Simulation summary

LDA gives tetragonal O₂Zr a unit-cell edge length a of 3.543 Å, a lattice parameter c of 5.105 Å, a density of 6.387 g cm⁻³, a nearest-neighbor distance averaged over all atoms of 2.053 Å and a minimum atomic pair distance r_min of 2.053 Å. Experimentally, it has a = 3.596, c = 5.177 Å (diffraction) and a density of 6.1 g/cm³ (tetragonal).